rhombohedral LaGaO3, +2.4% equibiaxial strain in (0001)
functional: GGA-PBE
volume: 12.6 Å³/atom
experiment: unstrained LaGaO3 (R-3c): volume 11.91 Å³/atom (diffraction)

rhombohedral ordered Mg0.5Zn0.5O in R3m, +2.4% equibiaxial strain in (0001)
functional: DFT-LDA
volume: 11.9 Å³/atom

orthorhombic CuGaAsBr in I212121
functional: HSE
theoretical band gap: 1.03 eV

monoclinic intermetallic WMo2Pt6 in C2/m, uniaxial [001] strain of -2.4%, laterally clamped
functional: GGA-PBEsol
density of states within about 0.2 eV of the Fermi level: 0.535 states/eV per atom
energy relative to the unstrained cell: 17.07 meV/atom
uniaxial stress, positive in tension: -15.66 GPa

trigonal Cd2Zn2S3Se in P3m1
functional: Stillinger-Weber (force field)
shear modulus (Hill average): 36.64 GPa
Young's modulus (Hill average): 94.34 GPa
elastic constant C11: 125.5 GPa
elastic constant C12: 50.13 GPa
elastic constant C13: 45.75 GPa
elastic constant C33: 131.7 GPa

monoclinic titanium tantalum silicide (TiTaSi4) in C2/m, +0.5% equibiaxial strain in (001)
functional: GGA-PBEsol
density of states within about 0.4 eV of the Fermi level: 0.411 states/eV per atom
energy relative to the unstrained cell: 0.500 meV/atom
mean in-plane stress, positive in tension: 1.176 GPa

monoclinic Ge5C3 in Pm
functional: GGA-PBEsol
density: 5.837 g/cm³
mean distance to the nearest neighbour: 2.039 Å
lattice constant a: 5.639 Å
lattice constant b: 3.353 Å
lattice constant c: 6.007 Å
β of the conventional cell: 90.15 °

orthorhombic calcium iron rhenium oxide (Ca4Fe6ReO16) in Fmm2
functional: r²SCAN
largest spin moment on one atom: 3.980 μB

trigonal W2Mo2SSe7 in P3m1
functional: PBE+D3(BJ)
lattice constant a: 3.263 Å
lattice constant c: 25.34 Å
density: 8.133 g/cm³
mean distance to the nearest neighbour: 2.511 Å
shortest distance from S to its first shell of neighbours: 2.417 Å
longest distance from S to its first shell of neighbours: 2.417 Å

rhombohedral cobalt palladium silicide (Co3PdSi4) in R3, +2% equibiaxial strain in (10-10)
functional: GGA-PBE
density of states within about 0.2 eV of the Fermi level: 0.450 states/eV per atom
energy relative to the unstrained cell: 9.261 meV/atom

orthorhombic intermetallic Ti2NbMoAl12 in Pmmm
functional: PET-OMAD-S (machine-learned potential)
lowest optical phonon at the zone centre (negative if imaginary): 138.5 cm⁻¹

monoclinic tantalum niobium phosphide (TaNb5P6) in Cm
functional: r²SCAN
theoretical band gap: 0.00 eV

monoclinic yttrium gallium aluminum nitride (YGaAlN3) in P21
functional: PET-OMAD-S (machine-learned potential)
volume: 12.7 Å³/atom

molybdenum selenide (MoSe2), sheet, biaxial in-plane strain ε = -1.5%
functional: GGA-PBEsol
work function: 4.98 eV

MgGd2Ge2 in P4/mbm, +1% biaxial strain in the (100) plane
functional: LDA (VWN)
density of states within about 0.2 eV of the Fermi level: 0.370 states/eV per atom
spin polarisation near the Fermi level: -10.19 %
largest spin moment on one atom: 6.960 μB

Ga3AlP4 in Amm2, +0.75% biaxial strain in the (001) plane
functional: GFN1-xTB (tight binding)
volume: 22.4 Å³/atom